First-principles data

Calculations on Pa3LuN4(112) [P4/nmm] with r2SCAN meta-GGA yield a vacuum work function of 2.42 eV.

Calculations on TaCu3Se2S2 [F-43m] with DD-r2SCANH with spin-orbit coupling yield a calculated electronic band gap of 2.90 eV.

Calculations on Pd17Se14 [Cmmm] with DFT (PBEsol) yield a mass per unit volume of 8.45 g/cm3, an energy relative to competing phases of 59 meV/atom and a density of states at the Fermi level of 0.44 per eV per atom.

Calculations on Tb6Mg23 [Fm-3m] with BEEF-vdW yield a mass per unit volume of 3.45 g/cm3 and a density of states at the Fermi level of 0.70 per eV per atom.

Calculations on LaPt4Hg [F-43m] with r2SCAN meta-GGA yield an average volume per atom of 18.9 Å³/atom.

Calculations on Hg2MgSe2S(010) [Cmc2_1] with r2SCAN+rVV10 yield a surface energy σ of 0.40 J/m².

Calculations on Ag4In4TeO32S7(001) [Cm] with r2SCAN meta-GGA (remark: may be polar) yield a surface energy σ of 0.64 J/m².

With r2SCAN meta-GGA, we obtain for Ti3O [P-31c] a bulk modulus B0 of 166 GPa.

With r2SCAN+rVV10, we obtain for beryllium fluoride(0001) [R-3m] a semilocal IP of 10.43 eV and an electron affinity χ from a semilocal functional of 1.42 eV.

With r2SCAN meta-GGA, we obtain for Bi4GaW4Ta9Cs [Pmma] a formation energy per atom of -0.04 eV per atom.

Calculations on TiAu [P4/mmm] with r2SCAN meta-GGA yield a mass per unit volume of 12.02 g/cm3, an atomisation energy per atom of 4.48 eV per atom and a density of states at the Fermi level of 0.748 per eV per atom.

With HSE06 hybrid DFT, we obtain for PbMg2SnO6 [R3] a magnetization M of 0.00 μB per atom.

Calculations on VCuSr2O6 [Fm-3m] with r2SCAN meta-GGA yield a maximum local magnetic moment of 0.94 Bohr magnetons, a μ_0M_s of 0.00 T and a ferromagnetic stabilization energy relative to the lowest competing magnetic order of -140 meV per magnetic atom.

Calculations on manganese silicon nitride [Pna2_1] with r2SCAN meta-GGA yield a magnetization M of 0.00 μB per atom.

Calculations on MgHg30Be8TcSe40 [P1] with r2SCAN+rVV10 (remark: the magnetic order is undecided) yield a magnetization M of 0.00 μB per atom.

Calculations on Hf5AgHg2 [P42/mcm] with r2SCAN meta-GGA yield a formation energy per atom of -0.03 eV per atom.

With r2SCAN meta-GGA, we obtain for Al2ZnRu2 [I4mm] (remark: the magnetic order is undecided) a maximum local magnetic moment of 0.39 Bohr magnetons, a μ_0M_s of 0.08 T, a magnitude of the spin polarization at the Fermi level of 30 % and a ferromagnetic stabilization energy relative to the lowest competing magnetic order of 0.0 meV per magnetic atom.

Calculations on Au2Ta9(107) [I4/mmm] with r2SCAN meta-GGA yield a surface energy σ of 2.48 J/m².

Calculations on the (0001) surface of LiSc2PSe2 [P-3m1] (slab: large) with the study of adsorption in HSE06+D4 (starting from r2SCAN+rVV10's structures) yield a HSE06-D4 adsorption energy of CO of -0.37 eV.

Calculations on HgCd3Ge2S8 [P-4] with HSE06+D3 yield a calculated electronic band gap of 2.87 eV.

Calculations on C14 Co2Mg(11-20) [P6_3/mmc] with r2SCAN meta-GGA yield a vacuum work function of 3.96 eV.

With r2SCAN+D4, we obtain for Zr2N3H2 [R-3m] a magnetization M of 0.00 μB per atom.

Calculations on TaPdO4(010) [Cmmm] with r2SCAN meta-GGA yield a surface energy σ of 0.33 J/m².

With DFT (PBEsol), we obtain for the (10-11) surface of Cu3Ta7O19 [P63/m] (remark: may be polar) a surface energy σ of 1.33 J/m².

With r2SCAN meta-GGA, we obtain for kesterite-type copper zinc germanium sulfide a bulk modulus B0 of 83 GPa.

Calculations on AlF3 [Cmmm] with r2SCAN meta-GGA yield an average volume per atom of 13.8 Å³/atom. When AlF3 (R-3c) is measured, the volume is 10.92 Å³/atom (diffraction).

Calculations on Ga2Hf6Y4N5 [C2/m] with r2SCAN meta-GGA yield a formation energy per atom of -1.34 eV per atom.

With r2SCAN meta-GGA, we obtain for Zn4Ba4Ge19(0001) [R3c] (remark: may be polar) a surface energy σ of 0.75 J/m².

Calculations on ZrSi2N4 [P-3m1] with r2SCAN meta-GGA yield a formation energy per atom of -1.20 eV per atom.

Calculations on HP1-SiS2 [P21/c] with r2SCAN meta-GGA yield a formation energy per atom of -0.76 eV per atom. As measured, SiS2 (Ibam) has a formation enthalpy of -250.6 kJ/mol (298 K).

Calculations on FeAlAs2O8 [C2/m] with r2SCAN+U yield a shear modulus of elasticity of 69 GPa and a Young's modulus E of 171 GPa.

Calculations on the (015) surface of Ni3Rh2 [Immm] with r2SCAN meta-GGA yield a vacuum work function of 4.92 eV.